- CaBaSbH in P6₃mc: GW (G0W0 from HSE06) theoretical Eg^dir 2.794 eV
- AlAuS₂ in R3m: LAK theoretical Eg^dir 1.845 eV
- Al₅Ga₂P₄As₃ in R3m, +1.5% biaxial strain parallel to (101̄0): DFT (r2SCAN) theoretical Eg^dir 1.885 eV
- HfSeH2 in R3m: DFT (PBEsol) theoretical Eg^dir 0.434 eV
- Zn₄O₃Se in I4̄2m: CAM-B3LYP theoretical Eg^dir 4.757 eV
- ordered RbAuSe₀.₅S₂.₅ in C2, cell parameters taken from K₂Au₂SeS₅: DFT-LDA theoretical Eg^dir 1.771 eV
- ZnO in R3m, -2% biaxial strain in the (10-10) plane: hybrid DFT (HSE06) theoretical Eg^dir 2.412 eV, ΔE vs. the undeformed cell 6.290 meV atom⁻¹, ⟨σ∥⟩ (tension positive) -3.973 GPa; vs observed: unstrained ZnO (P63mc): band gap = 3.4 eV
- ZnCd₂S₂Se in P3m1: HSE06@PBE theoretical Eg^dir 1.572 eV
- BNH5Br in Cmc21: HSE06+D3 theoretical Eg^dir 6.684 eV, median optical excitation energy 11.05 eV
- Rb2Al2Se3S in P1, at 2 GPa: WC theoretical Eg^dir 2.876 eV
- ordered GeZnSe₀.₅Te₁.₅ in P3m1: hybrid DFT (HSE06) theoretical Eg^dir 0.502 eV
- ordered Cd₀.₆Hg₀.₂Zn₀.₂S in R3m: evGW0@r2SCAN theoretical Eg^dir 1.519 eV
- antifluorite Mg₂C, +2% uniaxial strain parallel to [111]: vdW-DF-cx theoretical Eg^dir 1.104 eV
- C₃₀H₃₂N₂O₂ in P1̄, under an applied pressure of 2 GPa: HSE06+D3(BJ) (remark: doubtful: the cell isn't fully relaxed) theoretical Eg^dir 1.522 eV
- Ga₅N₂P₂As in Imm2, +2% strain along the [010] axis, no transverse cell relaxation: DFT (r2SCAN) theoretical Eg^dir 0.728 eV
- Pb₃O₄ in P2₁/c: rVV10 theoretical Eg^dir 1.947 eV
- GaTlSeTe in R3m: rVV10 (remark: doubtful: the gap is so narrow that the bands may be crossed or inverted) theoretical Eg^dir 0.232 eV
- C6H12Te2 in P-1: optB86b-vdW theoretical Eg^dir 1.054 eV
- BiLi₉Sb₂ in Immm, -1.5% biaxial strain parallel to (001): DD-r2SCANH theoretical Eg^dir 1.553 eV
- USbAsO₆, nanosheet: HISS theoretical Eg^dir 4.644 eV
- ordered PtGeTe₀.₅Se₀.₅ in P2₁, -1% uniaxial strain parallel to [010]: DFT-LDA (remark: doubtful: the gap is so narrow that the bands may be crossed or inverted) theoretical Eg^dir 0.761 eV
- Li₁₀SiP₂Se₁₂ in P4₂mc, +1% strain along the [100] axis, no transverse cell relaxation: DFT (PBEsol) theoretical Eg^dir 1.383 eV
- C2ClNO in P-1: N12-SX theoretical Eg^dir 5.177 eV
- InWO₄ in P3̄m1, -2% biaxial strain parallel to (101̄0): r2SCANh theoretical Eg^dir 4.869 eV
- C20H12N4S4 in C2/c, at 1 GPa: HSE06+D3(BJ) theoretical Eg^dir 1.815 eV
- SbAlO3 in R3m: DD-r2SCANH theoretical Eg^dir 4.936 eV
- C₄H₄O₂ in P2₁: EV93 theoretical Eg^dir 3.754 eV
- KSb in P2₁/c: HSE06@PBE theoretical Eg^dir 1.144 eV; vs observed: band gap = 0.9 eV
- ZnNa₂SiSe₄ in I4̄, under an applied pressure of 2 GPa: DD-RSH-CAM theoretical Eg^dir 3.673 eV
- C₁₄H₁₄Cl₂N₂O₄Pt in C2/c, under an applied pressure of 6 GPa: HSE06+D3 theoretical Eg^dir 3.461 eV
- cubic TiPbO₃: evGW0@r2SCAN theoretical Eg^dir 3.322 eV, median optical excitation energy 7.270 eV
- SiO₂ in Cc, shear strain of +3% between the [010] and [001] directions: hybrid DFT (HSE06) theoretical Eg^dir 7.415 eV, ΔE vs. the undeformed cell 1.173 meV atom⁻¹, shearing stress 0.808 GPa; vs observed: unstrained SiO2 (P42/mnm): optical gap = 8.75 eV (single crystal, 290 K, optical absorption threshold)